First-principles data

We ran GGA-PBEsol on monoclinic Cu$_{2}$Se$_{2}$Sr (C2/c) and found that its Debye temperature (elastic) is 200.7 K.
We ran HSE on trigonal Se$_{2}$Te$_{4}$VW$_{2}$ (P3m1) and found that its magnetic moment is 0.1 μB per atom.
When triclinic C$_{18}$H$_{12}$N$_{2}$S$_{2}$ (P$\bar{1}$) is calculated with HSE06+D3(BJ), the heat of formation is 0.0 eV/atom.
We ran GGA-PBEsol on rhombohedral Ca$_{3}$Cu$_{7}$MgZn (R$\bar{3}$m) (R-3m order with 100% unlike pairs) and found that its average volume per atom is 16 Å³ per atom.
When orthorhombic CuIn$_{4}$MnSc$_{2}$ (Amm2) is calculated with r²SCAN, the density of states within about 0.2 eV of the Fermi energy is 0.587 states/eV per atom, the spin polarization P close to the Fermi level is -43.94 % and the max. atomic spin moment m$_{s}$ is 3.388 Bohr magnetons.
When YC (F-43m) is calculated with optB88-vdW, the heat of formation is 0.3 eV/atom.
When tetragonal MgSTe$_{4}$Zn$_{4}$ (I$\bar{4}$m2) is calculated with r²SCAN, the average volume per atom is 28 Å³ per atom.
We ran r²SCAN on La4SnSbTe2 (P2/m) and found that its Debye temperature (elastic) is 222.5 K.
We ran GGA-PBEsol on hexagonal FeSc$_{2}$V$_{3}$ (P6$_{3}$/mmc) and found that its ρ$_{calc}$ is 5.421 g/cc, its mean nearest-neighbour distance is 2.599 angstrom, its length of lattice vector a is 5.185 angstrom, its unit-cell edge length c is 7.857 angstrom and its average of the 6 shortest interatomic distances from the V site is 2.550 angstrom.
When monoclinic KO$_{3}$Ru (P2$_{1}$/m) is calculated with r²SCAN+SOC, the calculated energy band gap is 0.0 eV.
When tetragonal MgP$_{2}$Pb (I$\bar{4}$2d) (+2.4% uniaxial strain along [001]) is calculated with LDA, the average electron effective mass is 0.04 m_e.
We ran GGA-PBEsol on monoclinic Fe$_{2}$Pt (C2/m) and found that its length of lattice vector a is 8.958 angstrom, its b-axis lattice constant is 2.764 angstrom, its unit-cell edge length c is 6.637 angstrom, its ρ$_{calc}$ is 13.27 g/cc, its mean nearest-neighbour distance is 2.494 angstrom and its β angle of the conventional unit cell is 110.9 degrees.
We ran HSE on ZnIn4P4Se (R3m) (+2.4% biaxial strain in the (0001) plane) (remark: doubtful: the k-mesh, or the interpolation on it, may be too coarse) and found that its calculated energy band gap is 1.2 eV.
Experiment gives unstrained Zn3P2 (P42/nmc) a band gap of 1.51 eV (300 K). We ran PBE0@PBE on α-Zn3P2 (P42/nmc) (+2.4% uniaxial strain along [001]) and found that its calculated minimum direct energy gap is 1.817 eV.
When Hg2Cd5S4Se3 (R3m) is calculated with N12 (remark: doubtful: it includes the strain energy of another functional's geometry), the heat of formation is -0.4 eV/atom.
We ran r²SCAN+rVV10 on monoclinic Br$_{2}$ClCs$_{2}$ISn (Pm) and found that its heat of formation is -1.6 eV/atom.
When orthorhombic C$_{3}$CrHfTa (Imm2) is calculated with r²SCAN, the heat of formation is -0.6 eV/atom.
We ran GGA-PBEsol on rhombohedral F$_{6}$OsPb (R$\bar{3}$m) and found that its average volume per atom is 14 Å³ per atom.
When Sr2Cr2O5 (Pmmm) (on the lattice of Sr2Ti2O5) is calculated with GGA-PBEsol (remark: doubtful), the max. atomic spin moment m$_{s}$ is 2.548 Bohr magnetons.
When monoclinic Ag$_{4}$GeS$_{6}$Si (Cm) (at 4 GPa) is calculated with MS1, the average electron effective mass is 0.28 m_e.
We ran LDA on Lu2TeS (R-3m) and found that its heat of formation is -1.7 eV/atom.
We ran GGA-PBEsol on rhombohedral Pb$_{4}$SSe$_{2}$Te (R3m) (R3m order with 20% unlike pairs) and found that its average volume per atom is 29 Å³ per atom.
We ran GW (G0W0@PBEsol) on cubic GaPd (Pm$\bar{3}$m) and found that its calculated energy band gap is 0.0 eV.
We ran HSE12s on trigonal H$_{6}$K$_{2}$Ru (P$\bar{3}$m1) and found that its calculated energy band gap is 1.4 eV.